First-principles data

Compound & Symmetry & Case & Theory & Volume [Å^3/atom] & observed \\
\hline
wurtzite GaAs & - & +3% biaxial strain in the (11-20) plane & DFT-LDA & 23.5 & unstrained GaAs (F-43m): volume 22.59 Å³/atom (diffraction) \\
cubic V3Zn & Pm-3m & - & GGA-PBEsol & 13.0 & - \\
Ta2In2C & R-3m & - & PET-OMAD-S (machine-learned potential) & 17.1 & - \\
rhombohedral ordered Hg0.25Zn0.75S & R3m & - & r²SCAN & 21.0 & - \\
ZrSnPtS6 & P3m1 & - & HSE06+D3 & 21.6 & - \\
L12 TiPt3 & Pm-3m & +1% uniaxial strain along [001] & rMS-RPBEl & 14.9 & unstrained TiPt3 (Pm-3m): volume 14.80 Å³/atom (diffraction) \\
rhombohedral CaCrF6 & R-3m & - & MACE-MPA-0 (machine-learned potential) & 12.6 & CaCrF6 (R-3): volume 14.54 Å³/atom (diffraction) \\
spinel Co3Se4 & Fd-3m & - & r²SCAN & 16.8 & Co3Se4 (C2/m): volume 16.40 Å³/atom (diffraction) \\
monoclinic CdTe2O5 & C2/c & - & GGA-PBEsol & 15.8 & - \\
orthorhombic LiHTe & Pmc21 & +1.5% biaxial strain in the (100) plane & GGA-PBEsol & 22.6 & - \\
Ag3BiO4 & I-42m & - & r²SCAN & 17.3 & - \\
hexagonal NaBeAs & P63/mmc & -2% biaxial strain in the (10-10) plane & DFT-LDA & 17.1 & unstrained NaBeAs (P63/mmc): volume 18.85 Å³/atom (diffraction) \\
trigonal TlMgSbBr6 & P312 & - & HSE & 36.1 & - \\
Sr3CaO & Pm-3m & - & PET-OMat-S (machine-learned potential) & 33.8 & - \\
triclinic C16H10HgN4O2 & P-1 & - & HSE06+D3 & 10.5 & volume 10.44 Å³/atom (85 K, diffraction) \\
LaAgGe2Al & I-4m2 & - & r²SCAN & 20.8 & - \\